Computed values

SiGe3C4 (P-43m) was studied in HSE06@PBE, where its computed smallest direct gap equals 2.522 eV. Within DFT (PBEsol), B3P2As (I-4m2, tetragonal) (ε_[100] = -0.5%, uniaxial) is found to have a volume of 12.2 Å³/atom. Within DFT (r2SCAN), double perovskite InAgCs2F6 is found to have a volume of 18.4 Å³/atom. VSn3S6Se2 (P2/m) (+1.6% biaxial strain in the (001) plane) was studied in DFT-LDA, where its net moment equals 0.06 μB/atom. Within HSE06@PBE, Al2In4P3As3 (Pmm2, orthorhombic) is found to have a computed band gap of 1.38 eV. Within DFT (PBEsol), Ta3Ni3Ge2Si (P-6) is found to have a volume of 13.7 Å³/atom. Within DFT (PBEsol), B2 ZrRu (Pm-3m) is found to have a volume of 16.9 Å³/atom. In experiments on it, the volume is 17.21 Å³/atom (diffraction). Within DFT (PBEsol), Hg2BaSi2Se7 (Pc, monoclinic) is found to have an energy of formation of -0.58 eV/atom.